Simulation summary

In the lab, AlSb (F-43m) shows a volume of 28.86 Å³/atom (diffraction). Within DFT (r2SCAN), wurtzite AlSb (P63mc, #186) is found to have a volume of 29.6 Å³ per atom.

Within rVV10, InAlP2 (I-42d) (+1.5% biaxial strain in the (001) plane) is found to have a volume of 23.9 Å³ per atom.

Sb4Se4BrCl3 (P3m1, #156) was studied in HSE03 (remark: doubtful: it includes the strain energy of another functional's geometry), where its energy of mixing from SbSeCl and SbSeBr in the P3m1 structure equals -0.312 meV/atom.

In the lab, CdSe0.6Te0.4 (hexagonal, P63mc) shows a band gap of 1.55 eV (film, optical absorption). Cd5Se3Te2 (R3m, #160) (+1.5% uniaxial strain along [0001], other dimensions held) was studied in hybrid DFT (HSE06), where its computed smallest direct gap equals 0.915 eV, its energy relative to the unstrained cell equals 1.648 meV/atom and its uniaxial stress, positive in tension equals 1.114 GPa.

Y3Sb2Se (C2/m, #12) was studied in OFR2, where its volume equals 27.1 Å³ per atom.

Within WC, GaAl2N3 (Immm, #71) (remark: doubtful: it includes the strain energy of another functional's geometry) is found to have a formation energy of -1.13 eV per atom.

Al5P4Sb (Cm) (on the lattice of Ga5P4Sb) was studied in hybrid DFT (HSE06), where its computed band gap equals 1.25 eV.

Within PET-OMAD-S (machine-learned potential), VW (R-3m, #166) (4 + 4 superlattice) is found to have a volume of 14.4 Å³ per atom.

RbSr2TlI6 (R3, #146) was studied in r2SCAN+SOC, where its formation energy equals -1.77 eV per atom.

Measurements on unstrained CsBiS2 (β, CsSbS2 type, P21/c) find a band gap of 1.43 eV. CsBiS2 (R3m, #160) (on the lattice of TlBiS2) was studied in DFT (r2SCAN), where its computed band gap equals 1.37 eV.

Within DFT-LDA, Al4PAsSb2 (R3m) is found to have a computed smallest direct gap of 0.467 eV.

Na2SnCl4F2 (C2/m, #12) was studied in r2SCAN+D3(BJ)-ATM, where its volume equals 20.8 Å³ per atom.

Within hybrid DFT (HSE06), MgSc2In (Cmcm) is found to have a formation energy of -0.36 eV per atom.

Within PET-OMat-S (machine-learned potential), TiNbNi2Zn2 (P-3m1, #164) is found to have a lowest optical phonon at the zone centre (negative if imaginary) of 90.11 cm⁻¹.

Within DFT (PBEsol), Cd3Zn4Se7 (R3m, #160) is found to have a lowest optical phonon at the zone centre (negative if imaginary) of 21.38 cm⁻¹.

Within DFT-LDA, Sr3HgF8 (Pm-3m, #221) is found to have a bulk modulus of 93 GPa.

Within OFR2, Nb3Sb (Pm-3n, #223) is found to have a density of states within about 0.2 eV of the Fermi level of 0.555 states/eV per atom.

In experiments on CoPt (P4/mmm), the net moment is 1.2 μB/atom. Within DFT (r2SCAN), CoPt (P4/nmm, #129) is found to have a magnetic moment of 1.13 μB per atom.

Ti2S2SeTe (P3m1, #156) was studied in rev-vdW-DF2, where its formation energy equals -1.24 eV per atom.

Mo2PtAg (Pmm2, #25) was studied in SevenNet-0 (machine-learned potential), where its lowest optical phonon at the zone centre (negative if imaginary) equals 55.97 cm⁻¹.

InAu2Sb (Pm, #6) (+0.75% uniaxial strain along [010]) was studied in HSEsol+SOC (remark: doubtful: it relaxed to a cell whose proportions differ from the given one's by over 8%), where its computed band gap equals 0.00 eV.

LuIrCoIn (Imm2, #44) was studied in optB88-vdW, where its density of states within about 0.4 eV of the Fermi level equals 0.537 states/eV per atom.

Within DFT (r2SCAN), Ir3In2Al (P4/mmm, #123) (+2.4% biaxial strain in the (001) plane) is found to have a lattice constant a of 3.090 Å, a lattice constant c of 10.03 Å, a density of 14.45 g/cm³, a mean distance to the nearest neighbour of 2.712 Å, a shortest distance from Al to its first shell of neighbours of 2.624 Å and a longest distance from Al to its first shell of neighbours of 2.624 Å.

Ru3As7P5 (P1, #1) (+2% uniaxial strain along [010]) was studied in DFT (r2SCAN) (remark: doubtful), where its static dielectric constant equals 21.7.